Calculations on the ordered Ta0.6Nb0.4W (110) surface in P2/m, #10 (t_film = 4.7 Å) with hybrid DFT (HSE06) yield a density of states within about 0.2 eV of the Fermi level of 0.622 states/eV per atom.
With DFT (r2SCAN), we obtain for a ruthenium-for-iron substitution in Fe3Mn in P63/mmc, #194 (1 of 18 replaced) (remark: doubtful: the cells may differ in a second way, such as a distortion that only some of them made, so their differences needn't come from the stated change) a density of states within about 0.4 eV of the Fermi level of 0.727 states/eV per atom and a spin polarisation near the Fermi level of -49.72 %.
With HSEsol, we obtain for the Cu3InO2 (110) surface in Cmce, #64 (t_film = 6.9 Å) a calculated smallest direct gap of 1.043 eV.
With DFT (r2SCAN), we obtain for a neutral Pt vacancy (site 1 of 2) in Ba2Pt6SnGe in C2/m (30-atom cell) a density of states within about 0.4 eV of the Fermi level of 0.352 states/eV per atom.
With hybrid DFT (HSE06), we obtain for Ra2TeF2 in I4/mmm, #139 a calculated band gap of 3.31 eV.
With PET-OMat-S (machine-learned potential), we obtain for a sulfur-for-bromine substitution (site 3 of 6) in GaRbBr6 in P1, #1 (1 of 18 replaced) a substitution energy of 2.31 eV.
With DFT (PBEsol), we obtain for enargite Cu3AsS4 a calculated widest gap near the Fermi level of 0.936 eV and a calculated gap between filled and empty levels of 0.045 eV. As measured, it has a band gap of 1.24 eV.
With r2SCAN+D3(BJ), we obtain for a neutral W vacancy in Nb2WS5Se in Cm (36-atom cell) a density of states within about 0.4 eV of the Fermi level of 0.533 states/eV per atom.